DFT results

formula & symmetry & method & shear modulus [GPa] & Young's modulus [GPa] & experimental value \\
\hline
Rb$_{3}$K(BF$_{4}$)$_{4}$ & Pm & r2SCAN meta-GGA & 8 & 21 & - \\
coesite (SiO2) & C2/c & r2SCAN meta-GGA & 62 & 156 & shear modulus 60.2 GPa (polycrystal), Young's modulus 157.06 GPa (coesite, 298 K, isotropic aggregate average from single-crystal elastic constants) \\
Sc$_{2}$WB$_{6}$ & R$\bar{3}$m & r2SCAN meta-GGA & 252 & 566 & - \\
Cs2CdSe3 & Cc & r2SCAN+rVV10 & 4 & 12 & - \\
Mg$_{4}$CoFe$_{10}$O$_{20}$ & C2/c & r2SCAN+U & 81 & 212 & - \\
CaAl$_{2}$F$_{8}$ & C2/m & r2SCAN meta-GGA & 42 & 106 & - \\
Ni$_{2}$Pd$_{4}$In & Cmmm & DFT (PBEsol) & 55 & 149 & - \\
Ti$_{5}$Cr$_{2}$C$_{7}$ & P$\bar{1}$ & r2SCAN meta-GGA & 177 & 431 & - \\